Calculated properties

Task: estimate the r2SCAN+U fit to orders, Monte Carlo result for the cesium cobalt oxide CsCoO2 (Pna21) (transition: Néel).
Answer: Néel temperature by the fit to orders 683 K
When CsCoO2 (Cmce) is measured, the Néel temperature is 423.7 K (by muon-spin relaxation).

Q: What does r2SCAN+U give for iron(II) titanate (FeTiO3) (R-3) (nonmagnetic calculation)?
A: The volume is 9.7 Å³ per atom.
In experiments on FeTiO3 (R-3), the volume is 10.53 Å³/atom (diffraction).

Task: estimate the r2SCAN+D4 result for (C2H4O)2(Cl2) (P-1).
Answer: volume 11.9 Å³ per atom

Task: estimate the r2SCAN result for intermetallic Li2IrCuZn2 (P3m1).
Answer: volume 13.1 Å³ per atom

Q: What does r2SCAN give for the iron palladium boride Fe5Pd3B (Pm)?
A: The energy of formation is 0.05 eV per atom.

Task: estimate the r2SCAN result for Hf2V3Zn (P63/mmc).
Answer: net moment 0.09 μB per atom

Task: estimate the r2SCAN+U result for Rb2MgCrF6 (Cmc21).
Answer: volume 14.2 Å³ per atom

Task: estimate the r2SCAN result for CrSrSiO4 (C2/c).
Answer: largest atomic moment 2.97 μB, magnetisation 0.00 T and lead of parallel spins over the best other order -21 meV per magnetic atom

Q: What does r2SCAN+rVV10 give for the cesium potassium beryllium selenide Cs3KBeSe3 (P31c)?
A: The calculated band gap is 2.58 eV.

Task: estimate the r2SCAN+rVV10 result for the nickel manganese vanadium oxide NiMn2VO6 (R3).
Answer: volume 9.7 Å³ per atom

Task: estimate the r2SCAN result for LaNi5Sb3 (Cmcm).
Answer: net moment 0.00 μB per atom

Task: estimate the r2SCAN+U result for dicalcium ferrite (Ca2Fe2O5) (Ima2).
Answer: density 4.04 g/cm³ and energy above competing phases -33 meV/atom
As measured, Ca2Fe2O5 (Pnma) has a density of 4.02 g/cm³ (single crystal, X-ray density, X-ray diffraction).

Task: estimate the r2SCAN+U result for lithium iron(III) oxide (LiFeO2) (Pnnm).
Answer: density 4.52 g/cm³
In experiments on LiFeO2 (cubic, Fm-3m), the density is 4.368 g/cm³ (single crystal).

Q: What does PBE give for V3B2O8 (C2/m)?
A: The volume is 8.6 Å³ per atom.

Task: estimate the r2SCAN+rVV10 result for rock-salt silver bromide.
Answer: volume 23.6 Å³ per atom
In the lab, it shows a volume of 24.07 Å³/atom (diffraction).

Task: estimate the r2SCAN result for BaCo2OS2 (Pmmn).
Answer: calculated band gap 1.20 eV

Task: estimate the PBE result for Ca3Mn3SnGe2 (P4/nmm).
Answer: largest atomic moment 3.55 μB, magnetisation 0.00 T, size of the spin polarisation at Fermi level 0.0 % and lead of parallel spins over the best other order -252 meV per magnetic atom

Task: estimate the PBEsol+DMFT at 600 K result for monoclinic MnLi2O3 (double counting: following, kelvin: 600).
Answer: magnetic ions' share of the states at the poorer edge of the gap by DMFT, taken as 0 if there is no gap or a wide band sets it 58 % and mean lasting moment of the Mn atoms by DMFT 2.9 μB

Task: estimate the r2SCANh result for GaCuGeS4 (I-4).
Answer: net moment 0.00 μB per atom

Task: estimate the r2SCAN result for SrLiAsO4 (I-4).
Answer: energy of formation -2.33 eV per atom

Task: estimate the r2SCAN result for zirconium diphosphide (ZrP2) (Pnma).
Answer: density 5.03 g/cm³, cohesive energy 5.24 eV/atom and states at Fermi level 0.13 per eV per atom
Experimentally, ZrP2 (Pnma) has a density of 5.098 g/cm³ (X-ray).

Q: What does G0W0 with spin-orbit coupling give for KAgF4 (I4/mcm)?
A: The calculated band gap is 5.83 eV.

Task: estimate the r2SCANh result for the lanthanum bismuth hydride La2BiH3 (P-3m1).
Answer: calculated band gap 1.35 eV

Q: What does HSE06 give for scheelite-type CaMoO4 (I41/a)?
A: The net moment is 0.00 μB per atom.